First-principles data

PBE gives the (11-20) surface of InAlBi2 [R-3m] (6.4 Å film) a WF of 4.04 eV.
r2SCAN predicts that the (100) monoclinic YScInN3 surface [C2/m] (4.9 Å thin film) has a WF of 3.09 eV.
MS2 predicts that the (010) monoclinic ordered Sb2Se0.5Te2.5 surface [C2/m] (6.3 Å thin film) has a WF of 4.84 eV.
LDA gives the (010) orthorhombic Co3B surface [Pnma] (9.8 Å thin film) a WF of 4.10 eV.
PBE predicts that the (10-10) trigonal Mo3CrN4 surface [P-3m1] (9.8 Å thin film) (remark: doubtful) has a WF of 4.73 eV.
optB86b-vdW predicts that a free-standing 2D crystal of monoclinic Hf3Se5Te [Cm] (2-layer-thick film) (remark: doubtful) has a WF of 5.14 eV.
PBEsol gives the (100) tetragonal YMnAl surface [P4/nmm] (8.4 Å thin film) a WF of 3.66 eV.
PBEsol gives substitutional N in a sheet of C (12.5% N-doped, at an in-plane biaxial strain of +1.5%) (remark: doubtful) a WF of 3.60 eV.
PBE+D3(BJ) predicts that a free-standing 2D crystal of monoclinic BiTaS2Se2 [Cm] (1-layer) has a WF of 5.57 eV.
PBE predicts that the (111) γ′-TaCo3 surface (10.4 Å thin film) has a WF of 4.65 eV.
LDA predicts that a neutral vacancy on the Bi sublattice (site 2 of 3) in a sheet of Bi3SbSe6 (20-atom simulation cell) (remark: doubtful) has a WF of 6.27 eV.
PBEsol gives the (11-20) hexagonal Ti2AlN surface [P6_3/mmc] (4.4 Å thin film) a WF of 3.71 eV.
PBE gives the (110) Al surface (9.9 Å thin film) a WF of 3.97 eV. In the lab, it shows a work function of 4.3 eV (fcc, (110) face, ultraviolet photoemission).
PBE gives the (001) surface of NbPS [Immm] (18.0 Å film) a WF of 5.09 eV.
PBE gives the (0001) trigonal RuIr2 surface [P-3m1] (6.7 Å thin film) a WF of 5.17 eV.
r2SCAN predicts that the (0001) eta-TiNi3 surface [P6_3/mmc] (6.2 Å thin film) has a WF of 5.03 eV.
AM05 predicts that the (110) orthorhombic TaMo2 surface [Fmmm] (5.3 Å thin film) has a WF of 3.55 eV.
PW91 predicts that a free-standing 2D crystal of hexagonal VSSe [P6_3mc] (3-layer-thick film) (remark: doubtful) has a WF of 5.54 eV.
r2SCAN predicts that a free-standing 2D crystal of orthorhombic MnFeSSe [Pmm2] (2-layer-thick film) (remark: doubtful: the cells may be in different spin or electronic states, so their differences needn't come from the stated change) has a WF of 5.12 eV.
PBE gives a Sb-for-Cu substitution in a sheet of SnCuO2 (with 11.1% antimony) (remark: doubtful) a WF of 4.81 eV.
r2SCAN predicts that the (100) monoclinic ordered Sc0.8Al0.2N surface [C2/m] (18.0 Å thin film) has a WF of 3.22 eV.
LDA predicts that the (11-20) rhombohedral CoNiSi4 surface [R-3m] (5.6 Å thin film) has a WF of 5.10 eV.
r2SCAN gives the (10-10) NiAs-type CrSb surface (3.5 Å thin film) (remark: doubtful) a WF of 4.81 eV.
WC predicts that the (010) monoclinic Ti3NbCN3 surface [Cm] (4.5 Å thin film) has a WF of 3.33 eV.